Calculated properties

TcSb2 (space group Pnnm)
functional: r²SCAN
maximum local magnetic moment: 0.79 Bohr magnetons
magnetization: 0.17 T
magnitude of the spin polarization at the Fermi level: 65 %
energy of the lowest non-ferromagnetic order relative to the ferromagnetic state: 43 meV per magnetic atom

tetragonal perovskite rubidium trifluorocadmate
functional: r²SCAN
electronic dielectric constant: 2.31
lowest optical phonon frequency at Γ: 27 cm⁻¹
top of the phonon spectrum at Γ with the LO–TO correction applied: 497 cm⁻¹

CaRhGeH (space group P4/nmm)
functional: r²SCAN
ρ(300 K) for 8 nm × 8 nm wire from r2SCAN: 36.6 μΩ-cm

Ti3TaIn2C2 (space group P3m1)
functional: r²SCAN
mass density: 7.96 g/cm³
decomposition energy (negative if stable): 2 meV per atom
atomisation energy per atom: 5.99 eV/atom
electronic density of states at the Fermi level N(EF): 0.34 per eV per atom

CuAlAsI (space group Pmm2)
functional: HSE06
computed minimum direct energy gap: 1.18 eV
mass density: 4.59 g/cm³
decomposition energy (negative if stable): 219 meV per atom

ordered Zr0.5Ti0.5Al3 (space group Fm-3m)
functional: r²SCAN
average volume per atom: 16.3 A^3/atom

CsRbAu (space group C2/m)
functional: r²SCAN
magnetic moment: 0.00 μB/atom

Ti3Mo2In (space group P4/mmm)
functional: r²SCAN
magnetic moment: 0.00 μB/atom

thenardite-type cadmium orthosilicate
functional: r²SCAN
electron effective mass m*: 0.32 mₑ

PdSeS (space group Pca21)
functional: Boltzmann equation in r²SCAN+rVV10
BTE-calculated mean phonon thermal conductivity κph at room temperature using the r²SCAN functional: 12.28 W m⁻¹ K⁻¹
lattice thermal conductivity along the least conductive direction at room temperature (BTE, r2SCAN): 1.87 W m⁻¹ K⁻¹
off-diagonal share of the lattice thermal conductivity at room temperature from r2SCAN Boltzmann transport: 0.0 %

BaMgGeH (space group P4/nmm)
functional: r²SCAN+rVV10
average volume per atom: 23.3 A^3/atom

ScTeI (space group F-43m)
functional: r²SCAN+D4
average volume per atom: 34.0 A^3/atom

CuI (copper monoiodide) (space group P3m1)
functional: r²SCAN+rVV10
average volume per atom: 26.6 A^3/atom
experiment: CuI (F-43m): volume 27.74 Å³/atom (diffraction)

SrMgZnP2 (space group P3m1)
functional: r²SCAN, static, by perturbation theory
static Kurtz–Perry effective NLO coefficient dKP: 26.20 pm/V
maximum static SHG coefficient for parallel polarizations: 39.48 pm/V

LiBiSeS (space group Cmc21)
functional: r²SCAN+D4
computed minimum direct energy gap: 1.68 eV

TeCl (space group C2/m)
functional: r²SCAN+D4
minimum optical vibrational frequency: 40 cm⁻¹
top of the phonon spectrum at Γ with the LO–TO correction applied: 328 cm⁻¹
combined spectral width of the hyperbolic regions: 188 cm⁻¹
ω_min of the polar optical modes: 53 cm⁻¹